HSE06 run on B32Hf2Lu6Re3V5 [Pm] (remark: the magnetic order is undecided) finished: largest local moment = 0.99 Bohr magnetons, J_s = 0.00 T
r²SCAN run on Co2Hf2SbSn [P-4m2] (remark: the magnetic order is undecided) finished: largest local moment = 0.47 Bohr magnetons, J_s = 0.00 T, absolute DOS spin polarization at E_F = 0.00 %, ferromagnetic stabilization energy relative to the lowest competing magnetic order = -4 meV per magnetic atom
r2SCAN+U run on beta-chromium orthophosphate finished: largest local moment = 2.41 Bohr magnetons, J_s = 0.00 T, ferromagnetic stabilization energy relative to the lowest competing magnetic order = -8 meV per magnetic atom; vs measured: ordered moment 2.55 μB (for Cr, 5 K, powder neutron diffraction)
r²SCAN run on C3Mg2MnN6 [C2/m] finished: largest local moment = 4.20 Bohr magnetons, J_s = 0.00 T, ferromagnetic stabilization energy relative to the lowest competing magnetic order = -24 meV per magnetic atom
r²SCAN run on CrFe14Si7Ti6 [R-3] finished: largest local moment = 2.06 Bohr magnetons, J_s = 0.00 T, ferromagnetic stabilization energy relative to the lowest competing magnetic order = -6 meV per magnetic atom
r2SCAN+rVV10 run on LiO6TiWZn [R3] (remark: the magnetic order is undecided) finished: largest local moment = 0.31 Bohr magnetons, J_s = 0.11 T, absolute DOS spin polarization at E_F = 66 %, ferromagnetic stabilization energy relative to the lowest competing magnetic order = 1.3 meV per magnetic atom
r2SCAN+U run on GeNiO3 [Pbca] finished: largest local moment = 1.71 Bohr magnetons, J_s = 0.00 T, ferromagnetic stabilization energy relative to the lowest competing magnetic order = -3 meV per magnetic atom
r²SCAN run on Mn5FeBi6 [R-3] finished: largest local moment = 4.11 Bohr magnetons, J_s = 0.92 T, absolute DOS spin polarization at E_F = 4 %, ferromagnetic stabilization energy relative to the lowest competing magnetic order = 76 meV per magnetic atom
r2SCAN+U run on cupric sulfate [Pnma] finished: largest local moment = 0.76 Bohr magnetons, J_s = 0.00 T, ferromagnetic stabilization energy relative to the lowest competing magnetic order = -10 meV per magnetic atom; vs measured: ordered moment 0.8 μB (CuSO4 type, for Cu, neutron diffraction)
r²SCAN run on Mn2Re [P6_3/mmc] finished: largest local moment = 2.44 Bohr magnetons, J_s = 0.00 T, absolute DOS spin polarization at E_F = 0.00 %
r²SCAN run on B6Co20Ga3 [Fm-3m] finished: largest local moment = 1.56 Bohr magnetons, J_s = 0.97 T, absolute DOS spin polarization at E_F = 48 %, ferromagnetic stabilization energy relative to the lowest competing magnetic order = 52 meV per magnetic atom
r2SCAN+U run on ilmenite-type MnSnO3 [R-3] finished: largest local moment = 4.21 Bohr magnetons, J_s = 0.00 T, ferromagnetic stabilization energy relative to the lowest competing magnetic order = -13 meV per magnetic atom